Computed values

BaP2O4H4 (No. 13)
functional: r2SCAN+D3(BJ)
unit-cell parameter a: 8.071 Å
unit-cell edge length b: 6.117 Å
unit-cell parameter c: 6.257 Å

HfNi2B2 (I4/mmm)
functional: DFT-PBEsol
lowest Γ-point phonon frequency excluding acoustic modes (imaginary reported as negative): 162.2 cm^-1

Co2Si3 (No. 164), (0001) facet, d_slab = 18.5 Å
functional: DFT-r2SCAN
DOS near EF (about ±0.2 eV): 0.278 states/eV per atom
degree of spin polarisation around EF: 32.30 %
maximum spin magnetic moment on a single atom: 0.512 Bohr magnetons

YSc2N (R-3m)
functional: DFT-HSE06
DOS near EF (about ±0.4 eV): 0.800 states/eV per atom

CrIr2, (001) film, about 8 Å thick ({0001} on the underlying hexagonal axes)
functional: DFT-HSE06
electron work function: 5.26 eV

Sr2MgIr3Sb4 (No. 115), neutral vacancy on the Sr sublattice, 30-atom host supercell, chemical potentials taken from the elemental phases
functional: DFT-r2SCAN
E_form: 3.80 eV

WZ indium arsenide
functional: DFT-r2SCAN
C44: 23.00 GPa
polycrystalline Poisson's ratio ν (Hill average): 0.289
longitudinal wave speed cL in a polycrystal: 4.145 km/s
vt (polycrystal): 2.258 km/s
θD from elastic constants: 245.5 K
experiment: InAs (F-43m): Poisson's ratio 0.282 (isotropic average of measured elastic constants), longitudinal speed of sound 4.2 km/s, transverse speed of sound 2.35 km/s, Debye temperature 249 K (bulk value)

Na2CdTiO4 (I-4), P substituting for O, 1 in 16
functional: HISS
calculated ε(lowest unoccupied) − ε(highest occupied): 2.162 eV
total spin moment per cell: 1 Bohr magnetons
maximum spin magnetic moment on a single atom: 0.498 Bohr magnetons

Hf3SiO8 (No. 71)
functional: DFT-r2SCAN
electron effective mass m*: 0.88 mₑ

Na2NiH4 (No. 139), neutral vacancy on the Na sublattice, 35-atom host supercell
functional: r2SCAN+rVV10
DOS near EF (about ±0.4 eV): 0.138 states/eV per atom

Zr2TiMoC4 (No. 12)
functional: DFT-r2SCAN
DOS near EF (about ±0.4 eV): 0.324 states/eV per atom

SrSc2FeO6 (R-3)
functional: r2SCAN+rVV10
DOS near EF (about ±0.4 eV): 0.276 states/eV per atom
degree of spin polarisation around EF: 99.74 %
maximum spin magnetic moment on a single atom: 3.425 Bohr magnetons

MnFe3Co (Imm2), (110) surface, 7.9 Å film
functional: DFT-PBEsol
remark: doubtful
electron work function: 5.19 eV

PtPd6Au2 (No. 12), (100) facet, d_slab = 8.3 Å
functional: MACE-MPA-0 (machine-learned potential)
γ_surf: 1.45 J m-2

RhNi2Te6 (P-31m), (10-10) surface, 11.6 Å film
functional: DFT-r2SCAN
remark: doubtful: the cells may differ in a second way, such as a distortion that only some of them made, so their differences needn't come from the stated change
DOS near EF (about ±0.2 eV): 0.411 states/eV per atom

Rb2As2SSe3 (P1)
functional: DFT-HSE06
calculated widest band gap in the vicinity of the Fermi level: 2.313 eV
calculated ε(lowest unoccupied) − ε(highest occupied): 2.313 eV

Ga6PAs4Sb (No. 25), neutral Sb antisite on the Ga site (site 3 of 6), 24-atom host supercell
functional: DFT-PBEsol
calculated ε(lowest unoccupied) − ε(highest occupied): 0.000 eV

YScSi (No. 139), (100) facet, d_slab = 8.3 Å
functional: SevenNet-l3i5 (machine-learned potential)
γ_surf: 1.01 J m-2

spinel CuInSnS4 (No. 74), Zn substituting for In, substituted fraction x = 1/4
functional: DFT (LDA)
calculated widest band gap in the vicinity of the Fermi level: 0.427 eV
calculated ε(lowest unoccupied) − ε(highest occupied): 0.000 eV
experiment: undoped CuInSnS4 (alloy, Fd-3m): band gap 1.52 eV (UV-vis-NIR spectroscopy)

Ga3Al2P4Sb (No. 44), (010) facet, d_slab = 4.0 Å
functional: HISS
remark: doubtful: it includes the strain energy of another functional's geometry
γ_surf: 0.69 J m-2

delafossite copper indium oxide (No. 166)
functional: PBEsol+SOC
calculated widest band gap in the vicinity of the Fermi level: 0.370 eV
calculated ε(lowest unoccupied) − ε(highest occupied): 0.370 eV

Cd2Zn5S6Se (No. 160), neutral vacancy on the S sublattice (site 5 of 6), 42-atom host supercell, chemical potentials taken from the elemental phases
functional: PET-OMat-S+D3(BJ) (machine-learned potential)
E_form: 3.21 eV

Sr3HfAl2O9 (No. 164)
functional: rev-vdW-DF2
remark: doubtful: it includes the strain energy of another functional's geometry
formation energy: -3.14 eV/atom

α-strontium metasilicate (No. 15), Se substituting for Si (site 2 of 2), substituted fraction x = 1/6
functional: DFT-HSE06
calculated widest band gap in the vicinity of the Fermi level: 3.975 eV
calculated ε(lowest unoccupied) − ε(highest occupied): 3.975 eV

Ba2ScBiO2Te3 (No. 8)
functional: SevenNet-0 (machine-learned potential)
cell volume per atom: 29.3 Å3/atom

Y2O2BrI (No. 99), Te substituting for Br, substituted fraction x = 1/4
functional: SevenNet-l3i5 (machine-learned potential)
remark: doubtful: it includes the strain energy of another functional's geometry
energy of substitution: 2.16 eV

FeCo2Ga (No. 225), Cr substituting for Fe, substituted fraction x = 1/8
functional: DFT-PBEsol
DOS near EF (about ±0.4 eV): 0.531 states/eV per atom
degree of spin polarisation around EF: 14.00 %
total spin moment per cell: 38.09 Bohr magnetons
maximum spin magnetic moment on a single atom: 2.772 Bohr magnetons

Na2LiPSe4 (No. 82), (100) facet, d_slab = 14.2 Å
functional: PBEsol+D3(BJ)
remark: doubtful: it includes the strain energy of another functional's geometry
γ_surf: 0.41 J m-2

MoPd4 (No. 166), neutral vacancy on the Mo sublattice, Pd-rich limit, 35-atom supercell
functional: DFT-r2SCAN
E_form: 0.95 eV

zinc metastannate (ZnSnO3) (No. 155)
functional: SevenNet-l3i5 (machine-learned potential)
bulk modulus B: 151 GPa

tetragonal potassium manganese fluoride (No. 140), Fe substituting for Mn, substituted fraction x = 1/8
functional: r2SCAN+rVV10
remark: doubtful: the run may have ended in a false, metastable or unconverged electronic or spin state
calculated widest band gap in the vicinity of the Fermi level: 2.014 eV
calculated ε(lowest unoccupied) − ε(highest occupied): 0.000 eV

TeSe2 (C2)
functional: HSE06+D3
cell volume per atom: 30.5 Å3/atom